Computed values

At the optB88-vdW level, monoclinic Ca₄PI₅ in C2/m shows a calculated minimum direct band gap of 2.115 eV.
At the HSE12s level, tetragonal Rh₂ZnIn in P4/mmm (on the lattice of Rh2ZnAl) shows a lowest zone-centre optic mode frequency (negative when imaginary) of 174.1 cm-1.
At the DFT (PBEsol) level, monoclinic Al₃GaSiO₈ in Cm shows a S-wave velocity of the polycrystalline material of 5.000 km s⁻¹ and an elastic Debye temperature θD of 772.7 K.
At the HSE06 hybrid DFT level, paramontroseite VO2 in Pnma (+1.2% biaxial strain in the (010) plane) (remark: doubtful) shows a calculated E_gap of 1.19 eV. When unstrained VO2 (monoclinic M1, P21/c) is measured, the band gap is 0.6 eV.
At the r²SCAN+SOC level, trigonal Pt₃AuInSn in P3m1 (remark: doubtful: it includes the strain energy of another functional's geometry) shows a formation energy per atom of -0.28 eV per atom.
According to r2SCAN meta-GGA, tetragonal Ag₂CuPS₄ in I-4 has a cell volume per atom of 19.9 A^3/atom.
At the LAK level, hexagonal ScSCl in P-6m2 shows a calculated minimum direct band gap of 1.804 eV.
At the DFT (PBEsol) level, trigonal CsGeTlCl₆ in P312 shows a C33 of 14.08 GPa, a C44 of 5.66 GPa, a Poisson's ratio (Hill) of 0.406, a vL (polycrystal) of 2.277 km s⁻¹, a S-wave velocity of the polycrystalline material of 0.904 km s⁻¹ and an elastic Debye temperature θD of 93.73 K.
According to r²SCAN+rVV10, orthorhombic ZrTa₂Pd₃Zn₆ in Imm2 has an electronic density of states near the Fermi level (within about 0.4 eV) of 0.292 states/eV per atom.
At the r2SCAN meta-GGA level, tetragonal Ca₂Au₂SeTeF₂ in P4mm (remark: without LO-TO splitting) shows a highest optical phonon frequency at Γ of 299 cm-1.
At the r2SCAN meta-GGA level, trigonal RbHgScF₆ in P312 (+1.2% uniaxial strain along [11-20]) shows an energy difference ΔE with respect to the unstrained lattice of 0.209 meV/atom and a σ (uniaxial, tension positive) of 0.300 GPa.
According to HSE06 hybrid DFT, tetragonal V₂MnRu₃ in P4/mmm (remark: not the ground state) has a magnetic moment of 0.84 μB per atom.
At the DFT (PBEsol) level, rhombohedral Ga₄AlP₃As₂ in R3m shows a bulk modulus B0 of 79 GPa.
At the DFT-LDA level, hexagonal TiPdSi in P-62m shows an electronic density of states near the Fermi level (within about 0.2 eV) of 0.578 states/eV per atom.
At the MACE-MPA-0 (machine-learned potential) level, monoclinic Sr₂P₂O₂S₃ in C2/m shows a lowest zone-centre optic mode frequency (negative when imaginary) of -253.3 cm-1.
According to OFR2, SrGaP in P4/nmm (on the lattice of SrSnP) has an electronic density of states near the Fermi level (within about 0.2 eV) of 0.194 states/eV per atom.